Al$_{5}$GaSb$_{6}$ (P3m1, No. 156) by GGA-PBE -> volume 30.2 Å³ per atom
2H-silver gallate, -3.6% biaxial strain in the (0001) plane, other dimensions held by HSE06@PBE -> theoretical band gap 1.90 eV [expt.: unstrained AgGaO2 (3-layer polytype, R-3m): band gap = 2.5 eV (powder, diffuse reflectance)]
α-NaS (P-62m) by r²SCAN (remark: doubtful: it includes the strain energy of another functional's geometry) -> energy of formation -1.02 eV per atom [expt.: formation enthalpy = -94.9 kcal/mol for Na2S2, or -1.03 eV/atom (298 K)]
titanium(IV) selenide (P4$_{2}$/nmc, No. 137), at 2 GPa by GFN1-xTB (tight binding) (remark: doubtful) -> theoretical band gap 0.00 eV [expt.: TiSe2 (1T, normal state (1x1x1), P-3m1) at ambient pressure: band gap = 0.08 eV (300 K, ARPES)]
molysite (iron trichloride) by LDA+U -> largest spin moment on one atom 4.040 μB [expt.: ordered moment = 4.3 μB (for Fe, 4.2 K)]
Zr$_{3}$N$_{2}$O$_{3}$ (Cmcm, No. 63), +1.2% biaxial strain in the (001) plane by SevenNet-0 (machine-learned potential) -> volume 15.0 Å³ per atom
ordered In$_{0.125}$Ga$_{0.75}$Al$_{0.125}$N (P$\bar{4}$2m, No. 111), -1.2% biaxial strain in the (001) plane by GGA-PBE -> strain normal to the (001) plane 1.261 %
ordered Al$_{0.75}$In$_{0.25}$N (Amm2, No. 38), Imm2 order by SevenNet-l3i5+D3(BJ) (machine-learned potential) -> energy relative to the P-43m order 27.41 meV/atom
tetragonal tungstia (P4/ncc, No. 130) by GGA-PBEsol -> volume 13.6 Å³ per atom [expt.: volume = 13.74 Å³/atom (diffraction)]
YGa$_{4}$InN$_{6}$ (P3m1, No. 156) by GGA-PBEsol -> mean electron mass 0.14 electron masses
B2 ZnCu by SCAN (remark: doubtful: it includes the strain energy of another functional's geometry) -> energy of formation -0.10 eV per atom [expt.: formation enthalpy = -23.45 kJ/mol (β′, 298 K)]
Al$_{2}$CuRu (Cmme, No. 67), +2.4% uniaxial strain along [100] by GGA-PBEsol -> theoretical band gap 0.00 eV
ordered PbS$_{0.5}$Te$_{0.5}$ (R$\bar{3}$m, No. 166) by GGA-PBEsol -> volume 29.3 Å³ per atom
Mo12Pt2AgAl (P2/m), -2% biaxial strain in the (010) plane by SCAN -> density of states within about 0.4 eV of the Fermi level 0.730 states/eV per atom, energy relative to the unstrained cell 20.33 meV/atom, mean in-plane stress, positive in tension -11.69 GPa
SrZr3O6 (P4/mmm) by PBEsol+U -> theoretical band gap 0.00 eV
RbCl (Pm-3m) by GGA-PBEsol -> lattice constant a 3.888 Å, density 3.417 g/cm³, mean distance to the nearest neighbour 3.367 Å, shortest distance from Cl to its first shell of neighbours 3.367 Å, longest distance from Cl to its first shell of neighbours 3.367 Å [expt.: RbCl (phase not stated): density = 2.8572 g/cm³ (90 K)]
Zn$_{5}$MgO$_{6}$ (P$\bar{4}$m2, No. 115), -1.5% uniaxial strain along [100] by PET-OMAD-S (machine-learned potential) -> volume 11.8 Å³ per atom
MgCoGeO4 (Imma) by MACE-MPA-0 (machine-learned potential) -> bulk modulus 141 GPa
AlTaO4 (P-4m2) by GGA-PBE -> theoretical smallest direct gap 2.988 eV
AlB2 (P6/mmm), -4.5% biaxial strain in the (0001) plane by GGA-PBEsol -> density of states within about 0.2 eV of the Fermi level 0.125 states/eV per atom, energy relative to the unstrained cell 77.08 meV/atom, mean in-plane stress, positive in tension -34.86 GPa
Zn$_{2}$CaAs$_{2}$ (P$\bar{3}$m1, No. 164) by MACE-MPA-0 (machine-learned potential) -> volume 21.6 Å³ per atom [expt.: volume = 21.03 Å³/atom (diffraction)]
InAu$_{2}$Zr$_{2}$ (P4/mbm, No. 127), on the lattice of Zr2Ni2In by GGA-PBE -> mean distance to the nearest neighbour 2.669 Å, mean distance from the Au site to its 9 nearest neighbours 2.734 Å
strontium aluminum tantalate (P4/mmm, No. 123), +1% biaxial strain in the (001) plane by r²SCAN (remark: doubtful) -> hole mass (harmonic mean over directions) 1.283 m_e
ZrPCl (P$\bar{4}$m2, No. 115) by vdW-DF-cx -> theoretical band gap 0.47 eV
VTa$_{5}$C$_{6}$ (P$\bar{3}$m1, No. 164), +1.5% uniaxial strain along [11-20] by GGA-PBE -> theoretical band gap 0.00 eV
NiAu$_{2}$Fe (P4/mmm, No. 123) by GGA-PBEsol (remark: not the ground state) -> density of states within about 0.2 eV of the Fermi level 1.315 states/eV per atom, mean Fermi velocity 2.413 10⁵ m/s, spin polarisation near the Fermi level -74.50 %, largest spin moment on one atom 2.955 μB
cadmium silicon diarsenide (P3m1, No. 156), on the lattice of PbSiAs2 by LDA -> theoretical band gap 0.00 eV [expt.: unstrained CdSiAs2 (chalcopyrite, I-42d): band gap = 1.55 eV]
ordered InSb$_{0.5}$As$_{0.5}$ (P$\bar{4}$m2, No. 115), at 4 GPa by GGA-PBEsol -> volume 29.1 Å³ per atom
rock-salt EuS (Fm-3m), +1.6% uniaxial strain along [111] by TPSS (remark: doubtful) -> density of states within about 0.2 eV of the Fermi level 0.819 states/eV per atom, spin polarisation near the Fermi level 83.61 %
SnBaO$_{2}$S (P4/mmm, No. 123), at 8 GPa by GGA-PBEsol -> lattice constant a 4.156 Å, lattice constant c 4.817 Å, density 6.388 g/cm³, mean distance to the nearest neighbour 2.316 Å, shortest distance from Ba to its first shell of neighbours 2.939 Å, longest distance from Ba to its first shell of neighbours 3.181 Å
AlGaNAs (P3m1, No. 156) by GGA-PBEsol -> density of states within about 0.2 eV of the Fermi level 0.134 states/eV per atom, mean Fermi velocity 4.151 10⁵ m/s
ordered Sn$_{0.625}$Ge$_{0.375}$ (Cm, No. 8), Cm order with 62% unlike pairs by GFN1-xTB (tight binding) -> energy relative to the Cm order with 75% unlike pairs -38.78 meV/atom